First-principles data

formula & space group & system & theory & result & lab value \\
\hline
HfWRe & Imma & (103) surface & r2SCAN & work function 4.26 eV & - \\
La2IrGe & P21/m & (20-1) surface & r2SCAN & specific surface energy 0.81 J m-2 & - \\
MgBeSe2 & I-42d & - & DD-r²SCANH with spin-orbit coupling & calculated energy gap 4.18 eV & - \\
Nb4C3 & R-3m & - & r2SCAN & formation energy from the elements -0.65 eV per atom & - \\
CsGaO$_{2}$ & I$\bar{4}$2d & - & HSE06 & calculated energy gap 4.90 eV & - \\
Sc$_{2}$ZnN & Cmcm & point defect C$_{i}$ & r2SCAN & C binding energy (one added atom) 0.48 eV; V(host + one C atom) − V(host) 3.7 Å^3; change in total magnetic moment of the cell on adding one C atom 0.00 μ_B & - \\
Ti4Hg2N & Fd-3m & - & r²SCAN+rVV10 & formation energy from the elements -0.56 eV per atom & - \\
sigma-Ta$_{11}$Al$_{4}$ & - & (201) surface & r2SCAN & specific surface energy 2.64 J m-2 & - \\
La$_{4}$Au$_{3}$Ge & Pmm2 & (111) surface & r2SCAN & specific surface energy 0.80 J m-2 & - \\
B32 LiGa & - & - & r²SCAN+rVV10 & volume per atom 14.5 Å³/atom & volume = 14.67 Å³/atom (diffraction) \\
AgHg$_{2}$InTe$_{4}$ & I$\bar{4}$2m & - & HSE06 & calculated lowest direct bandgap 0.43 eV; calculated band gap in the presence of spin-orbit coupling 0.15 eV & - \\
wurtzite CdTe & P63mc & interstitial P & r²SCAN+rVV10 & P binding energy (one added atom) -2.42 eV; V(host + one P atom) − V(host) 17.4 Å^3; change in total magnetic moment of the cell on adding one P atom 1 μ_B & - \\
ErFe5Al7 & Imm2 & - & r2SCAN & shear modulus G 87 GPa; E-modulus 212 GPa & - \\
TaW$_{4}$ & I4/m & (121) surface & r2SCAN & work function 4.79 eV & - \\
β-NaCaAlF$_{6}$ & - & (11$\bar{2}$1) surface & r2SCAN & specific surface energy 0.66 J m-2 & - \\
Ti3AlC & Pm-3m & - & r2SCAN & calculated energy gap 0.00 eV & - \\